Task: estimate the PBEsol result for A-type Sc2O3(0001) (film 11.1 angstroms in thickness).
Answer: ionization potential 7.02 eV

Task: estimate the PBE result for IrNiSi2 in Pmc21.
Answer: calculated energy gap 0.00 eV

Task: estimate the optB88-vdW result for zincblende SiGe(110) (7.8 Å layer with hydrogen surface passivation).
Answer: calculated E_g^dir 1.483 eV

Task: estimate the r2SCAN result for IrAl3(11-20) in R-3m (film 4.3 angstroms in thickness).
Answer: mean nearest-neighbour (NN) spacing 2.581 Å, slab thickness d between the centres of the outermost atoms 2.926 Å and min. internuclear distance 2.471 Å

Task: estimate the optB88-vdW result for PdTa2S4Se2 in Cm.
Answer: electronic density of states near the Fermi level (within about 0.4 eV) 0.174 states/eV per atom

Task: estimate the SevenNet-l3i5+D3(BJ) (machine-learned potential) result for Y3Ga4AlN8 in C222.
Answer: ΔH_f -0.87 eV/atom

Q: What does PBEsol give for In4GaPAs4(100) in I-4m2 (film 8.4 angstroms in thickness)?
A: The ionization potential is 4.93 eV.

Task: estimate the PBEsol result for a Te substitutional on Bi in CaCdBiF in P4/nmm (1 out of 8).
Answer: electronic density of states near the Fermi level (within about 0.4 eV) 0.143 states/eV per atom

Q: What does PET-OMat-S (machine-learned potential) give for a Sr substitutional on Ba in Ba2HfZrO6 in P4/mmm (1 out of 6)?
A: The ΔE_sub is 0.09 eV.

Q: What does LDA give for a P substitutional on Se (site 2 of 2) in Cd3SeTe2 in P3m1 (1 out of 6)?
A: The ΔE_sub is 1.81 eV.

Q: What does PW91 give for CuO(101) in P42/mmc (film 7.7 angstroms in thickness)?
A: The electron work function is 5.50 eV.
As measured, CuO (C2/c) has a work function of 5.34 eV (photoelectric threshold of semiconductor, surface possibly not fully clean).

Task: estimate the LDA (VWN) result for the (110) surface of MgO in Fm-3m (7.5 Å film).
Answer: calculated energy gap 1.86 eV
Measurements on bulk MgO (NaCl type, Fm-3m) find a band gap of 8.0 eV.

Q: What does r2SCAN give for a (110)-oriented slab of Ge2N2O (≈9 Å thick, N → As substitution at the outermost N sites)?
A: The electron affinity χ is 5.11 eV.

Task: estimate the RPBE result for Ga3AlP4 in Cm.
Answer: atomic volume 21.7 Å3/atom

Q: What does SCAN give for Sn2STe(11-20) in R-3m (film 6.4 angstroms in thickness)?
A: The electron work function is 4.38 eV.

Q: What does PW91 give for C40 NbSi2(0001) (film 10.9 angstroms in thickness) (remark: doubtful: it includes the strain energy of another functional's geometry)?
A: The surface energy per unit area is 2.18 J/m^2.

Q: What does SCAN give for a free-standing 2D crystal of AlTe?
A: The electron affinity χ is 3.24 eV.

Task: estimate the PBE result for In2PSb(11-20) in P3m1 (film 6.6 angstroms in thickness).
Answer: electron affinity χ 4.32 eV

Q: What does PBEsol give for MgZn2Te3(100) in Imm2 (film 8.7 angstroms in thickness)?
A: The electron affinity χ is 3.34 eV.

Task: estimate the LDA result for CdMg4SeTe4 in R-3m.
Answer: electronic density of states near the Fermi level (within about 0.4 eV) 0.154 states/eV per atom

Q: What does LDA give for the (11-20) surface of ZnGeN2 in R3m (9.5 Å film)?
A: The calculated energy gap is 0.30 eV.
Measurements on bulk ZnGeN2 (beta-NaFeO2-type orthorhombic, Pna21) find a band gap of 3.4 eV (powder, UV-vis diffuse reflectance).

Task: estimate the revPBE result for a (100) film of TaGa3 (about 10 Å thick, with Pd for the outermost Ga).
Answer: electronic density of states near the Fermi level (within about 0.2 eV) 0.718 states/eV per atom

Q: What does LDA give for the (11-20) surface of CsICl2 in R-3m (15.0 Å film)?
A: The surface energy per unit area is 0.14 J/m^2.

Task: estimate the r2SCAN result for an Au substitutional on Zn in kesterite Cu2ZnGeTe4 (1 out of 5) (remark: doubtful).
Answer: ΔE_sub 0.99 eV